{"compound": "NiTi₄S₈", "space_group": "C2/m", "method": "DFT (r2SCAN)", "max. atomic moment [μ_B]": 0.98, "saturation magnetisation μ_0M_s [T]": 0.00, "magnitude of the spin polarization at the Fermi level [%]": 0.00, "FM stabilisation energy against the most favourable competing order [meV per magnetic atom]": -7}
{"compound": "FeNbO4", "space_group": "C2/m", "method": "DFT (r2SCAN)", "max. atomic moment [μ_B]": 3.81, "saturation magnetisation μ_0M_s [T]": 0.00, "FM stabilisation energy against the most favourable competing order [meV per magnetic atom]": -127}
{"compound": "MgCr₂S₄", "space_group": "C2/m", "method": "DFT (r2SCAN)", "max. atomic moment [μ_B]": 2.67, "saturation magnetisation μ_0M_s [T]": 0.00, "FM stabilisation energy against the most favourable competing order [meV per magnetic atom]": -15}
{"compound": "GdPd₂Si", "space_group": "Pnma", "method": "DFT (r2SCAN)", "remark": "the magnetic order is undecided", "max. atomic moment [μ_B]": 7.08, "saturation magnetisation μ_0M_s [T]": 1.18, "magnitude of the spin polarization at the Fermi level [%]": 23, "FM stabilisation energy against the most favourable competing order [meV per magnetic atom]": 3}
{"compound": "CuCrSe2", "space_group": "R3m", "method": "DFT (r2SCAN)", "max. atomic moment [μ_B]": 2.95, "saturation magnetisation μ_0M_s [T]": 0.00, "FM stabilisation energy against the most favourable competing order [meV per magnetic atom]": -3}
{"compound": "Na₅UO₅", "space_group": "C2/m", "method": "DFT (r2SCAN)", "max. atomic moment [μ_B]": 0.88, "saturation magnetisation μ_0M_s [T]": 0.00, "FM stabilisation energy against the most favourable competing order [meV per magnetic atom]": -2}
{"compound": "Ti₂VTe₄", "space_group": "C2/m", "method": "r2SCAN+rVV10", "max. atomic moment [μ_B]": 2.37, "saturation magnetisation μ_0M_s [T]": 0.07, "magnitude of the spin polarization at the Fermi level [%]": 89}
{"compound": "Ba₃Sr₅MnTi₇O₂₄", "space_group": "Cm", "method": "r2SCAN+U", "max. atomic moment [μ_B]": 2.59, "saturation magnetisation μ_0M_s [T]": 0.00, "FM stabilisation energy against the most favourable competing order [meV per magnetic atom]": -2}
{"compound": "ilmenite-type ZnMnO₃", "method": "DFT (r2SCAN)", "remark": "the magnetic order is undecided", "max. atomic moment [μ_B]": 2.52, "saturation magnetisation μ_0M_s [T]": 0.72, "FM stabilisation energy against the most favourable competing order [meV per magnetic atom]": 0.0}
{"compound": "CaMn2Ge2", "space_group": "I4/mmm", "method": "DFT (r2SCAN)", "max. atomic moment [μ_B]": 3.68, "saturation magnetisation μ_0M_s [T]": 0.00, "magnitude of the spin polarization at the Fermi level [%]": 0.00, "FM stabilisation energy against the most favourable competing order [meV per magnetic atom]": -186, "experimental value": "ordered moment 2.67 μB (for Mn, 2 K, neutron powder diffraction)"}
{"compound": "Zr₃Cu₂Tl₂", "space_group": "Cmmm", "method": "DFT (r2SCAN)", "remark": "the magnetic order is undecided", "max. atomic moment [μ_B]": 0.23, "saturation magnetisation μ_0M_s [T]": 0.00, "magnitude of the spin polarization at the Fermi level [%]": 0.00, "FM stabilisation energy against the most favourable competing order [meV per magnetic atom]": -2}
{"compound": "LiMnFeO₄", "space_group": "Imma", "method": "DFT (r2SCAN)", "max. atomic moment [μ_B]": 3.89, "saturation magnetisation μ_0M_s [T]": 0.33, "FM stabilisation energy against the most favourable competing order [meV per magnetic atom]": -56}
{"compound": "Fe₃Co₄Ga", "space_group": "R3̄m", "method": "DFT (r2SCAN)", "max. atomic moment [μ_B]": 3.06, "saturation magnetisation μ_0M_s [T]": 1.91, "magnitude of the spin polarization at the Fermi level [%]": 100, "FM stabilisation energy against the most favourable competing order [meV per magnetic atom]": 85}
{"compound": "ZrVO₄", "space_group": "C2/c", "method": "r2SCAN+U", "max. atomic moment [μ_B]": 0.77, "saturation magnetisation μ_0M_s [T]": 0.00, "FM stabilisation energy against the most favourable competing order [meV per magnetic atom]": -1.6}
{"compound": "Y2FeAl3", "space_group": "R-3m", "method": "DFT (r2SCAN)", "max. atomic moment [μ_B]": 2.82, "saturation magnetisation μ_0M_s [T]": 0.26, "magnitude of the spin polarization at the Fermi level [%]": 3, "FM stabilisation energy against the most favourable competing order [meV per magnetic atom]": 4}
{"compound": "TiCo4Al3", "space_group": "I4/mmm", "method": "DFT (r2SCAN)", "max. atomic moment [μ_B]": 0.85, "saturation magnetisation μ_0M_s [T]": 0.00, "magnitude of the spin polarization at the Fermi level [%]": 0.00, "FM stabilisation energy against the most favourable competing order [meV per magnetic atom]": -33}
{"compound": "Fe₃Rh", "space_group": "Fm3̄m", "method": "DFT (r2SCAN)", "max. atomic moment [μ_B]": 3.12, "saturation magnetisation μ_0M_s [T]": 2.22, "magnitude of the spin polarization at the Fermi level [%]": 36, "FM stabilisation energy against the most favourable competing order [meV per magnetic atom]": 231, "experimental value": "Fe0.75Rh0.25 (alloy): saturation moment per atom 2.39 μB (0 K)"}
{"compound": "Au3V2O8", "space_group": "P-1", "method": "r2SCAN+U", "remark": "the magnetic order is undecided", "max. atomic moment [μ_B]": 0.17, "saturation magnetisation μ_0M_s [T]": 0.06, "magnitude of the spin polarization at the Fermi level [%]": 8, "FM stabilisation energy against the most favourable competing order [meV per magnetic atom]": 0.0}
{"compound": "MnSb2", "space_group": "I4/mcm", "method": "DFT (r2SCAN)", "max. atomic moment [μ_B]": 3.89, "saturation magnetisation μ_0M_s [T]": 0.00, "magnitude of the spin polarization at the Fermi level [%]": 0.00, "FM stabilisation energy against the most favourable competing order [meV per magnetic atom]": -63, "experimental value": "MnSb2 (Pnnm): ordered moment 2.7 μB (for Mn, 4 K, powder neutron diffraction)"}
{"compound": "ScZr₂In", "space_group": "I4/mmm", "method": "DFT (r2SCAN)", "max. atomic moment [μ_B]": 0.26, "saturation magnetisation μ_0M_s [T]": 0.00, "magnitude of the spin polarization at the Fermi level [%]": 0.00, "FM stabilisation energy against the most favourable competing order [meV per magnetic atom]": -14}
{"compound": "ScZr2Ga2", "space_group": "P4/mbm", "method": "DFT (r2SCAN)", "max. atomic moment [μ_B]": 0.24, "saturation magnetisation μ_0M_s [T]": 0.12, "magnitude of the spin polarization at the Fermi level [%]": 48, "FM stabilisation energy against the most favourable competing order [meV per magnetic atom]": 5}
{"compound": "Cr₃B₄", "space_group": "Immm", "method": "DFT (r2SCAN)", "max. atomic moment [μ_B]": 1.49, "saturation magnetisation μ_0M_s [T]": 0.00, "magnitude of the spin polarization at the Fermi level [%]": 0.00, "FM stabilisation energy against the most favourable competing order [meV per magnetic atom]": -30}
{"compound": "Pa₂ZnAl₃", "space_group": "P6₃/mmc", "method": "DFT (r2SCAN)", "remark": "the magnetic order is undecided", "max. atomic moment [μ_B]": 0.45, "saturation magnetisation μ_0M_s [T]": 0.12, "magnitude of the spin polarization at the Fermi level [%]": 27, "FM stabilisation energy against the most favourable competing order [meV per magnetic atom]": 0.0}
{"compound": "MnSnF6", "space_group": "R-3", "method": "r2SCAN+rVV10", "max. atomic moment [μ_B]": 4.23, "saturation magnetisation μ_0M_s [T]": 0.00, "FM stabilisation energy against the most favourable competing order [meV per magnetic atom]": -4}